First-principles data

Li₂PdGe (space group F4̄3m) was studied in anisotropic Eliashberg theory in r²SCAN, where its superconducting temperature by anisotropic Eliashberg theory in r2SCAN equals 1.1 K.

Within anisotropic Eliashberg theory in r²SCAN, AgCdAl₈ (space group R3m) is found to have a superconducting temperature by anisotropic Eliashberg theory in r2SCAN of 0.2 K.

Within anisotropic Eliashberg theory in r²SCAN, Li₅CuSi₂ (space group P4̄m2) is found to have a superconducting temperature by anisotropic Eliashberg theory in r2SCAN of 0.2 K.

NbBeGa₂ (space group I4/mmm) was studied in anisotropic Eliashberg theory in r²SCAN, where its superconducting temperature by anisotropic Eliashberg theory in r2SCAN equals 0.1 K.

Within anisotropic Eliashberg theory in r²SCAN, BaTa₂Nb₂O₆ (space group P4/mmm) is found to have a superconducting temperature by anisotropic Eliashberg theory in r2SCAN of 0.0 K.

Within anisotropic Eliashberg theory in r²SCAN, CaPdGeSi₂ (space group I4mm) is found to have a superconducting temperature by anisotropic Eliashberg theory in r2SCAN of 4.3 K.

Within anisotropic Eliashberg theory in r²SCAN, B2 TiRu (space group Pm-3m) is found to have a superconducting temperature by anisotropic Eliashberg theory in r2SCAN of 0.0 K. In experiments on it, the superconducting temperature is 1.07 K (B2).

Within anisotropic Eliashberg theory in r²SCAN, L12 TiAl₃ is found to have a superconducting temperature by anisotropic Eliashberg theory in r2SCAN of 0.2 K.

Within anisotropic Eliashberg theory in r²SCAN, BaRu2P2 (space group I4/mmm) is found to have a superconducting temperature by anisotropic Eliashberg theory in r2SCAN of 0.0 K.

Within anisotropic Eliashberg theory in r²SCAN, CaIr2Si2 (space group I4/mmm) is found to have a superconducting temperature by anisotropic Eliashberg theory in r2SCAN of 0.0 K.

Within anisotropic Eliashberg theory in r²SCAN, Rh₄InAs₃ (space group Imm2) is found to have a superconducting temperature by anisotropic Eliashberg theory in r2SCAN of 0.0 K.

Ti₆CuGe (space group Pm3̄) was studied in anisotropic Eliashberg theory in r²SCAN, where its superconducting temperature by anisotropic Eliashberg theory in r2SCAN equals 0.0 K.

LaAuCd (space group P6̄2m) was studied in anisotropic Eliashberg theory in r²SCAN, where its superconducting temperature by anisotropic Eliashberg theory in r2SCAN equals 1.3 K.

MgAlB₄ (space group P6/mmm) was studied in anisotropic Eliashberg theory in r²SCAN, where its superconducting temperature by anisotropic Eliashberg theory in r2SCAN equals 0.0 K. Experimentally, MgAlB4 (phase not stated) has a superconducting temperature of 12 K.

SrAuSi₃ (space group I4mm) was studied in anisotropic Eliashberg theory in r²SCAN, where its superconducting temperature by anisotropic Eliashberg theory in r2SCAN equals 1.5 K. Experiment gives it a superconducting temperature of 1.54 K (by magnetisation and transport measurements, on a polycrystal).

Within anisotropic Eliashberg theory in r²SCAN, CaPdSi3 (space group I4mm) is found to have a superconducting temperature by anisotropic Eliashberg theory in r2SCAN of 3.8 K.

cubic Nb₃Sn was studied in anisotropic Eliashberg theory in r²SCAN, where its superconducting temperature by anisotropic Eliashberg theory in r2SCAN equals 33.3 K. In experiments on it, the superconducting temperature is 18.1 K (zero field).

KLaRu₄P₄ (space group P4/mmm) was studied in anisotropic Eliashberg theory in r²SCAN, where its superconducting temperature by anisotropic Eliashberg theory in r2SCAN equals 0.0 K.

Within anisotropic Eliashberg theory in r²SCAN, YScS₂ (space group R3̄m) is found to have a superconducting temperature by anisotropic Eliashberg theory in r2SCAN of 6.7 K.

Zr₂Al₃ (space group Fdd2) was studied in anisotropic Eliashberg theory in r²SCAN, where its superconducting temperature by anisotropic Eliashberg theory in r2SCAN equals 0.0 K.

Within anisotropic Eliashberg theory in r²SCAN, Nb6AlTe (space group Pm-3) is found to have a superconducting temperature by anisotropic Eliashberg theory in r2SCAN of 23.7 K.

Within anisotropic Eliashberg theory in r²SCAN, CuCdSb (space group F4̄3m) is found to have a superconducting temperature by anisotropic Eliashberg theory in r2SCAN of 0.0 K.

Within anisotropic Eliashberg theory in r²SCAN, NaSrPtH₆ (space group F4̄3m) is found to have a superconducting temperature by anisotropic Eliashberg theory in r2SCAN of 0.5 K.

Nb was studied in anisotropic Eliashberg theory in r²SCAN, where its superconducting temperature by anisotropic Eliashberg theory in r2SCAN equals 16.8 K. Measurements on Nb (Im-3m) find a superconducting temperature of 9.25 K (bulk).